1T-SnSe2: calculated and measured properties

Density: measured: 6.01 g/cm³ (trigonal) | calculated: r2SCAN+D3(BJ) 5.824 g/cm³; HSE06+D3 5.766 g/cm³; rev-vdW-DF2 5.829 g/cm³; vdW-DF-cx 5.96 g/cm³; PBE+D3(BJ) 5.988 g/cm³; optB86b-vdW 5.84 g/cm³; rVV10 5.668 g/cm³; r2SCAN+rVV10 5.82 g/cm³; PBEsol 5.943 g/cm³
Formation energy: measured: -124.7 kJ/mol, or -0.4308 eV/atom (formation enthalpy, 298 K); -125 kJ/mol, or -0.432 eV/atom (formation enthalpy, 298 K); -120 kJ/mol, or -0.43 eV/atom (formation enthalpy, 298 K, thermochemical tables) | calculated: PET-OMAD-S (machine-learned potential) -0.345 eV/atom; MS2 -0.384 eV/atom; r2SCAN -0.426 eV/atom; PBE0 -0.396 eV/atom; PBEsol -0.343 eV/atom; MACE-MPA-0+D3(BJ) (machine-learned potential) -0.416 eV/atom; LDA -0.339 eV/atom; PBE -0.342 eV/atom; r2SCAN, corrected for spin-orbit coupling -0.422 eV/atom; r2SCAN+D3(BJ) -0.441 eV/atom; rev-vdW-DF2 -0.341 eV/atom; HSE06 -0.393 eV/atom; HSE06+D3(BJ) -0.446 eV/atom; SevenNet-l3i5+D3(BJ) (machine-learned potential) -0.375 eV/atom
Cohesive energy: measured: 3.03 eV per atom (heats of formation) | calculated: r2SCAN 3.19 eV/atom; r2SCAN+rVV10 3.4 eV/atom; AFQMC, on the r2SCAN+rVV10 structure 3.31 eV/atom; diffusion Monte Carlo, on the r2SCAN+rVV10 structure 3.31 eV/atom; RPA, on the r2SCAN+rVV10 structure 3.12 eV/atom
Lattice constant c: measured: 6.137 Å (1T, CdI2-type, powder, X-ray diffraction); 6.14 Å (single crystal); 6.131 Å (CdI2 type (C6)) | calculated: LDA 5.889 Å; PBE+D3 6.01 Å; r2SCANh 6.547 Å; r2SCAN+D4 6.284 Å; LAK 6.456 Å; revPBE+D3 5.859 Å; PBE0 6.958 Å; HSE06 6.935 Å; PBEsol 6.149 Å; vdW-DF3-opt2 6.047 Å; r2SCAN+D3(BJ) 6.222 Å; r2SCAN 6.527 Å; r2SCAN+rVV10 6.232 Å; PBE 7.015 Å
Lattice thermal conductivity at 300 K: measured: 0.9 W/(m K) (thermal conductivity, single crystal, along c, 300 K, laser flash) | calculated: rev-vdW-DF2 4.832 W/(m K); PET-MAD-S 1.6+D3(BJ) (machine-learned potential) 5.491 W/(m K); PET-OMat-S+D3(BJ) (machine-learned potential) 5.867 W/(m K); Boltzmann equation in the hybrid HSE06+D3, by the Boltzmann equation in HSE06 7.06 W/(m K); r2SCAN+rVV10 7 W/(m K); rVV10 3.808 W/(m K); Boltzmann equation in r2SCAN+rVV10 6.98 W/(m K); r2SCAN+D3(BJ) 6.846 W/(m K)
Debye temperature: measured: 180 K (1T, CdI2-type, powder, calorimetric, low-temperature heat capacity) | calculated: HSE06+D3(BJ) 225.3 K; rVV10 189.2 K; r2SCAN+rVV10 206 K; r2SCAN+D3(BJ) 205.1 K
Lattice constant a: measured: 3.81 Å (single crystal); 3.811 Å (CdI2 type (C6)); 3.81 Å (hexagonal layered, powder X-ray diffraction) | calculated: vdW-DF-cx 3.835 Å; vdW-DF2 4.044 Å; PBE 3.871 Å; r2SCAN 3.84 Å; PBEsol 3.817 Å; vdW-DF3-opt2 3.859 Å; HSE06 3.825 Å; optB88-vdW 3.891 Å; revPBE+D3 3.825 Å; OFR2 3.817 Å; MS2 3.841 Å; LDA 3.801 Å; SCAN 3.836 Å; PBE0 3.823 Å
Electron mass: measured: 0.4 m_e (trigonal); 2.9 m_e (trigonal, density-of-states) | calculated: r2SCAN 0.274 m_e; r2SCAN+D3(BJ) 0.328 m_e; MS2 0.334 m_e; PBE+D3 0.281 m_e; N12-SX 0.369 m_e; PBEsol+D3(BJ) 0.301 m_e; PBE+D3(BJ) 0.259 m_e; MS-PBEl 0.383 m_e; HSE06+D3 0.362 m_e; rev-vdW-DF2 0.264 m_e; r2SCAN+rVV10 0.323 m_e; TASK 0.371 m_e; LDA 0.294 m_e
Static dielectric constant: measured: 10 (along c, infrared reflectivity); 23.2 (in the basal plane, infrared reflectivity) | calculated: r2SCAN and r2SCAN+rVV10 16.6
Band gap: measured: 1.03 eV (n-type); 1.0 eV; 1.02 eV | calculated: PBEsol+SOC 0.24 eV; PBEsol 0.27 eV; mBJ 0.91 eV; PBE 0.33 eV; LDA 0.19 eV; GW (G₀W₀@HSE06) 1.48 eV; HSE03 0.79 eV; PBE0 1.58 eV; rSCAN 0.60 eV; r2SCAN 0.62 eV; GW (G₀W₀@PBEsol) 0.70 eV; GW (G₀W₀@PBE) 0.80 eV; AM05 0.52 eV; r2SCAN+rVV10+SOC 0.84 eV